Calculated properties

We ran MACE-MPA-0 (machine-learned potential) on Rh4Ni [R-3m] and found that its elastic constant C44 is 117.0 GPa, its Poisson's ratio (Hill average) is 0.287, its longitudinal speed of sound in a polycrystal is 6.199 km/s, its transverse speed of sound in a polycrystal is 3.387 km/s and its elastic Debye temperature is 470.5 K. When neutral Ca on the W site (Ca_W) in Sr2CaWN4 [Pmn21] (32 atoms per supercell) is calculated with r²SCAN+rVV10 (remark: doubtful), the theoretical widest gap near the Fermi level is 1.463 eV. We ran PBEsol on a neutral vacant Ge site (Vac_Ge) (next to 3 Si and 1 Sn) in SnSi2Ge3 [P21] (24 atoms per supercell) and found that its density of states within about 0.4 eV of the Fermi level is 0.258 states/eV per atom. When TaNbCN [P63mc] is calculated with PBEsol, the density of states within about 0.4 eV of the Fermi level is 0.316 states/eV per atom. When a (001)-oriented surface of MgNi4As2 [P42/mnm] (9.1 Å thick layer) is calculated with PBEsol, the density of states within about 0.2 eV of the Fermi level is 0.746 states/eV per atom. We ran HISS on Li3Hg2In3S8 [P-4] and found that its theoretical band gap is 2.84 eV. When a (11-20) film of Sc2AsSe (about 10 Å thick ({110} on the underlying cubic axes), with Lu for the outermost Sc) is calculated with r2SCAN, the work function is 3.05 eV. When a (10-10)-oriented surface of BaCa3Pd [P63/mmc] (21.1 Å thick layer) is calculated with HSE06 (remark: doubtful), the density of states within about 0.2 eV of the Fermi level is 0.750 states/eV per atom. We ran r²SCAN-L on Ti [P6/mmm] and found that its density of states within about 0.4 eV of the Fermi level is 1.131 states/eV per atom. We ran r²SCAN+rVV10 on a neutral In vacancy (site 1 of 2) in Sc3In2Al3N8 [P3m1] (48-atom cell) and found that its net spin moment of the cell is 2.978 μB and its largest spin moment on one atom is 0.733 μB. We ran HSE06 on a neutral S-on-Se antisite (site 2 of 4) in Mg3Cd3S2Se4 [Cm] (36-atom cell, from the pure elements) (remark: doubtful: it includes the strain energy of another functional's geometry) and found that its formation energy is -0.13 eV. We ran LDA on a (110)-oriented surface of Ti3MoRh2 [P4/mmm] (4.4 Å thick layer) and found that its work function is 4.18 eV. When the (11-20) surface of SrGeF6 [R-3m] (10.7 Å film) is calculated with HSE06, the electron affinity is 2.78 eV. We ran HSE06 on a two-dimensional (2D) nanosheet of MoVSe2Te2 [Pm] (number of layers: 3) (remark: doubtful) and found that its work function is 5.96 eV. When Ga2SiS [I-42d] is calculated with PBEsol (remark: doubtful), the hole mass (harmonic mean over directions) is 0.415 m_e. When a (100)-oriented surface of Co2Pt5Ni3 [C2/m] (8.1 Å thick layer) is calculated with PBEsol, the density of states within about 0.2 eV of the Fermi level is 1.441 states/eV per atom, the spin polarisation near the Fermi level is -60.92 % and the largest spin moment on one atom is 2.047 μB. When the (010) surface of Ba2CaS3 [Immm] (12.3 Å film) is calculated with sX-LDA, the ionization potential is 4.87 eV. When a two-dimensional (2D) nanosheet of scandium thiophosphate [P-1] (1 ML) is calculated with HSE06+D3, the mean distance to the nearest neighbour is 2.112 Å, the height between the outermost atoms is 4.895 Å, the lattice constant a is 6.193 Å and the lattice constant b is 6.462 Å. We ran MACE-MPA-0 (machine-learned potential) on Mg5La2Sc [I4/mmm] and found that its volume is 26.9 Å³ per atom. When NiC2N2SeS [Cm] is calculated with r²SCAN+rVV10, the density is 3.209 g/cm³, the mean distance to the nearest neighbour is 1.434 Å, the lattice constant a is 10.51 Å, the lattice constant b is 3.685 Å, the lattice constant c is 6.076 Å and the β of the conventional cell is 102.7 °. When a (100)-oriented surface of HfPtPd2 [I4/mmm] (9.9 Å thick layer) is calculated with r2SCAN, the mean distance to the nearest neighbour is 2.733 Å, the distance between the film's outermost nuclei is 7.935 Å and the shortest distance between two atoms is 2.668 Å. We ran r2SCAN on a neutral vacant Ga site (Vac_Ga) in ZrNi4Ga [F-43m] (pure-element reservoirs, 24-atom supercell) and found that its formation energy is 1.84 eV. We ran r2SCAN on B19 MoIr [Pmma] and found that its lattice constant a is 4.435 Å, its lattice constant b is 2.764 Å, its lattice constant c is 4.826 Å, its density is 16.18 g/cm³, its mean distance to the nearest neighbour is 2.716 Å and its mean distance from Ir to its 12 nearest neighbours is 2.758 Å. As measured, it has a = 4.429, b = 2.752, c = 4.804 Å (diffraction, on the paper's own axes). We ran PBEsol on Ni incorporated on the Co sublattice (Ni_Co) (site 3 of 4) in CoPt [R3m] (25% Ni doping) and found that its lattice constant a is 2.661 Å, its lattice constant c is 51.27 Å, its mean distance from the doped site to its 12 nearest neighbours is 2.558 Å and its change in volume per atom is 0.103 %.